DFT results

PET-OMat-S (machine-learned potential) run on rhombohedral TiVCN (R3m) finished: cell volume per atom = 9.4 Å^3/atom
PET-MAD-S 1.6 (machine-learned potential) run on trigonal ScCuS2 (P3m1) finished: cell volume per atom = 18.2 Å^3/atom; vs experiment: volume 18.40 Å³/atom (diffraction)
PET-OMat-S (machine-learned potential) run on beta-NiZn (Pm-3m) finished: cell volume per atom = 12.0 Å^3/atom; vs experiment: volume 12.30 Å³/atom (diffraction)
DFT (LDA) run on orthorhombic ZrTaGe2 (Pmm2), at 10 GPa finished: cell volume per atom = 16.3 Å^3/atom
DFT-r2SCAN run on orthorhombic Ga3Al3N4As2 (Pmm2), +2% uniaxial strain along [010] finished: cell volume per atom = 14.3 Å^3/atom
DFT-r2SCAN run on rhombohedral TlBiSe2 (R-3m), at 3 GPa finished: cell volume per atom = 28.3 Å^3/atom
DFT-PBE run on Pb2HfSnO6 (P4/mmm) finished: cell volume per atom = 14.2 Å^3/atom
MACE-MPA-0 (machine-learned potential) run on monoclinic In4GeO8 (C2/m) finished: cell volume per atom = 14.1 Å^3/atom
DFT-r2SCAN run on zinc-blende InSb (F-43m) finished: cell volume per atom = 35.0 Å^3/atom; vs experiment: volume 34.12 Å³/atom (diffraction)
r2SCAN+D3(BJ) run on monoclinic Re2SeTe3 (P21/m) finished: cell volume per atom = 24.3 Å^3/atom
PET-OMat-S+D3(BJ) (machine-learned potential) run on CuPt-ordered InGaP2 (R3m), at 1.5 GPa finished: cell volume per atom = 22.4 Å^3/atom
DFT (LDA) run on MgO (Fm-3m), +3% biaxial strain in the (111) plane finished: cell volume per atom = 9.5 Å^3/atom; vs experiment: unstrained MgO (Fm-3m): volume 9.34 Å³/atom (296 K, diffraction)
DFT-PBE run on orthorhombic ZrTaSi4 (F222), +2% uniaxial strain along [001] finished: cell volume per atom = 15.7 Å^3/atom
DFT-PBEsol run on cubic BaPbTi2O6 (Fm-3m), at 12 GPa finished: cell volume per atom = 11.6 Å^3/atom
DFT-PBEsol run on tiemannite (HgSe), -1.2% biaxial strain in the (111) plane finished: cell volume per atom = 28.7 Å^3/atom; vs experiment: unstrained HgSe (F-43m): volume 28.15 Å³/atom (diffraction)
revPBE run on rhombohedral AuFeSe2 (R3m) finished: cell volume per atom = 25.0 Å^3/atom
DFT (LDA) run on hexagonal SbVSe4 (P-6m2), spins ferromagnetic finished: cell volume per atom = 21.2 Å^3/atom
PBE+U run on Ag2NiGe2O6 (Fdd2) finished: cell volume per atom = 14.7 Å^3/atom
PET-OMat-S (machine-learned potential) run on orthorhombic MgNiZn (Imma), at 3 GPa finished: cell volume per atom = 14.2 Å^3/atom
SevenNet-l3i5 (machine-learned potential) run on monoclinic ScInSi2O7 (C2), -2% biaxial strain in the (010) plane finished: cell volume per atom = 11.9 Å^3/atom
EAM (force field) run on monoclinic AlW2Mo3 (Pm) finished: cell volume per atom = 16.2 Å^3/atom
PET-OMAD-S (machine-learned potential) run on cubic BaSrTi2O6 (Fm-3m) finished: cell volume per atom = 12.2 Å^3/atom
DFT-r2SCAN run on rhombohedral SnGe (R-3m), -1.5% biaxial strain in the (11-20) plane finished: cell volume per atom = 28.6 Å^3/atom
PET-MAD-S 1.6 (machine-learned potential) run on CuPt-ordered Ga2AsSb (R3m) finished: cell volume per atom = 25.8 Å^3/atom
PBE+D3(BJ) run on orthorhombic TiF2Br2 (Cmmm), -1% biaxial strain in the (010) plane finished: cell volume per atom = 24.0 Å^3/atom
DFT-PBEsol run on RbInS2 (I4/mcm) finished: cell volume per atom = 26.6 Å^3/atom; vs experiment: RbInS2 (C2/c): volume 29.33 Å³/atom (diffraction)
PET-OMat-S (machine-learned potential) run on chalcopyrite CuInS2 (I-42d) finished: cell volume per atom = 21.7 Å^3/atom; vs experiment: volume 21.20 Å³/atom (diffraction)
PET-MAD-S 1.6+D3(BJ) (machine-learned potential) run on CdZnS2 (P-4m2) finished: cell volume per atom = 21.9 Å^3/atom
CHGNet 0.3.0 (machine-learned potential) run on tetragonal Cd2SSe (P-4m2) finished: cell volume per atom = 28.0 Å^3/atom
DFT-r2SCAN run on monoclinic SnSi5C4Ge2 (Cm), +1.5% biaxial strain in the (010) plane finished: cell volume per atom = 14.7 Å^3/atom
PET-OMat-S (machine-learned potential) run on Sn2AsI (R-3m), at 3 GPa finished: cell volume per atom = 29.4 Å^3/atom
DFT (LDA) run on hexagonal diamond Si (P63/mmc), +1% biaxial strain in the (10-10) plane finished: cell volume per atom = 19.9 Å^3/atom; vs experiment: unstrained Si (Fd-3m): volume 20.02 Å³/atom (298 K, diffraction)